{"formula": "CsHoSe3Zn", "sg": "Cmcm", "xc": "r2SCAN+rVV10", "closest Zn–Se contact distance [angstrom]": 2.42, "closest Ho–Se contact distance [angstrom]": 2.84, "closest Cs–Se contact distance [angstrom]": 3.60}
{"formula": "Li2O20P4U3", "sg": "P-1", "xc": "HSE06", "computed E_g (direct) [eV]": 4.62, "computed band gap in the presence of spin-orbit coupling [eV]": 4.35, "computed direct gap E_g,dir with spin-orbit coupling included [eV]": 4.37}
{"formula": "C16H8F3NS3", "sg": "P-1", "xc": "HSE06", "computed E_g [eV]": 2.43}
{"formula": "Mg3AsN", "sg": "P4/mbm", "xc": "r2SCAN", "closest Mg–N contact distance [angstrom]": 2.11, "closest Mg–As contact distance [angstrom]": 2.85}
{"formula": "NH4B5O6(OH)4·2H2O", "sg": "Aea2", "xc": "r2SCAN+rVV10", "formation enthalpy [eV/atom]": -1.64}
{"formula": "Fe4LaSi", "sg": "Cmmm", "xc": "r2SCAN", "formation enthalpy [eV/atom]": -0.12}
{"formula": "CsGaI4", "sg": "I-4", "xc": "r2SCAN+rVV10", "energy separation between the two highest valence bands [eV]": 0.05}
{"formula": "Rb2Se2TeV", "sg": "C2/m", "xc": "r2SCAN+rVV10", "principal EFG component V_zz at the V site [×10²¹ V/m²]": 5.88, "vanadium electric field gradient (EFG) asymmetry parameter": 0.63, "magnitude of C_Q(V) [MHz]": 7.40, "highest nuclear quadrupole resonance frequency of vanadium [MHz]": 1.52, "principal EFG component V_zz at the Te site [×10²¹ V/m²]": -7.44, "tellurium electric field gradient (EFG) asymmetry parameter": 0.36}
{"formula": "Ac2CeO8U", "sg": "P2/m", "xc": "r2SCAN shifted to the HSE06 gap", "threshold energy for direct absorption of 1 per micrometer [eV]": 3.37, "computed E_onset − E_g [eV]": 0.28, "threshold energy for direct absorption of 10 per micrometer [eV]": 3.65, "coefficient of direct absorption for 589 nm light [per μm]": 0.00, "ideal PCE at 0.5 μm absorber thickness (direct transitions only) [%]": 1.7}
{"formula": "BeRbS3Sc", "sg": "Cmcm", "xc": "r2SCAN + SOC", "valence-band spin-splitting energy [meV]": 0.00, "valence-band spin-splitting strength α_v [eV Å]": 0.00, "magnitude of the conduction-band spin splitting [meV]": 0.00, "spin-splitting parameter α of the conduction band [eV Å]": 0.00}
{"formula": "Ta3Nb2Au", "sg": "P4/mmm", "xc": "r2SCAN", "number of electrons in occupied 5d states per Ta atom": 3.9, "tantalum 5d band centre (filled states only, Fermi level at zero) [eV]": -1.94, "number of electrons in occupied 4d states per Nb atom": 4.4, "niobium 4d band centre (filled states only, Fermi level at zero) [eV]": -1.86, "number of electrons in occupied 5d states per Au atom": 9.4, "gold 5d band centre (filled states only, Fermi level at zero) [eV]": -5.63}
{"formula": "BaS2Sr", "sg": "P4/mmm", "xc": "r2SCAN+rVV10", "closest Ba–S contact distance [angstrom]": 3.11, "closest Sr–S contact distance [angstrom]": 3.11}
{"formula": "CoO6V2", "sg": "Amm2", "xc": "HSE06", "magnitude of the largest Co magnetic moment within atomic spheres [μ_B]": 2.56, "experiment": "CoO6V2 (C2/m): ordered moment 4.77 μB (for Co, including a large orbital part, at 4 K, by neutron diffraction, on a powder)"}
{"formula": "hexagonal GaP", "xc": "r2SCAN shifted to the HSE06 gap", "ordinary refractive index at 589 nm": 3.18, "n (E ∥ c, λ = 589 nm)": 3.25, "experiment": "GaP (zinc blende, F-43m): refractive index 3.452 (at 545 nm)"}
{"formula": "TiNbSn", "sg": "I4/mmm", "xc": "r2SCAN", "computed band gap in the presence of spin-orbit coupling [eV]": 0.00}
{"formula": "La2SbTe", "sg": "P4/mmm", "xc": "r2SCAN+rVV10", "single-crystal elastic constant C11 [GPa]": 101, "single-crystal elastic constant C12 [GPa]": 63.9, "single-crystal elastic constant C13 [GPa]": 14.2, "single-crystal elastic constant C33 [GPa]": 153, "single-crystal elastic constant C44 [GPa]": 18.4, "single-crystal elastic constant C66 [GPa]": 68.0}
{"formula": "Pt3Rh2V4", "sg": "C2/m", "xc": "r2SCAN", "⟨q_Bader⟩(V) [e]": 1.11, "⟨q_Bader⟩(Rh) [e]": -0.52, "⟨q_Bader⟩(Pt) [e]": -1.13}
{"formula": "FeGeTi", "sg": "Pnma", "xc": "r2SCAN", "single-crystal elastic constant C44 [GPa]": 88.3, "single-crystal elastic constant C55 [GPa]": 83.1, "single-crystal elastic constant C66 [GPa]": 141}
{"formula": "La3NSe3", "sg": "Pnma", "xc": "r2SCAN+rVV10", "DOS effective mass m_d* of the conduction band [mₑ]": 0.60, "300 K effective density of conduction-band states N_C [cm^-3]": 1.2e+19, "splitting between the lowest and second-lowest conduction bands [eV]": 0.33, "hole effective mass m_h* [mₑ]": 1.2, "hole density-of-states effective mass [mₑ]": 1.1, "valence-band effective DOS at 300 K [cm^-3]": 2.9e+19}
{"formula": "FeSn4", "sg": "I4/mmm", "xc": "r2SCAN", "m(Fe) [μ_B]": 2.20, "m(Sn) [μ_B]": -0.04}
{"formula": "OPdSc3", "sg": "Cmcm", "xc": "r2SCAN", "number of electrons in occupied 3d states per Sc atom": 1.7, "scandium 3d band centre (filled states only, Fermi level at zero) [eV]": -1.92, "number of electrons in occupied 4d states per Pd atom": 9.2, "palladium 4d band centre (filled states only, Fermi level at zero) [eV]": -3.72, "number of electrons in occupied 2p states per O atom": 5.0, "oxygen 2p band centre (filled states only, Fermi level at zero) [eV]": -6.38}
{"formula": "Mo2NPtW", "sg": "P4/mmm", "xc": "r2SCAN", "W-5d N(E_F) per eV per W atom": 0.72, "Mo-4d N(E_F) per eV per Mo atom": 0.97, "Pt-5d N(E_F) per eV per Pt atom": 0.35, "N-2p N(E_F) per eV per N atom": 0.12}
{"formula": "Cl8Sn2TiTl", "sg": "P-1", "xc": "HSE06", "magnitude of the largest Ti magnetic moment within atomic spheres [μ_B]": 0.81}
{"formula": "Al2Pd5Y2Zr", "sg": "P4/mbm", "xc": "r2SCAN", "number of electrons in occupied 3p states per Al atom": 2.2, "aluminum 3p band centre (filled states only, Fermi level at zero) [eV]": -3.30}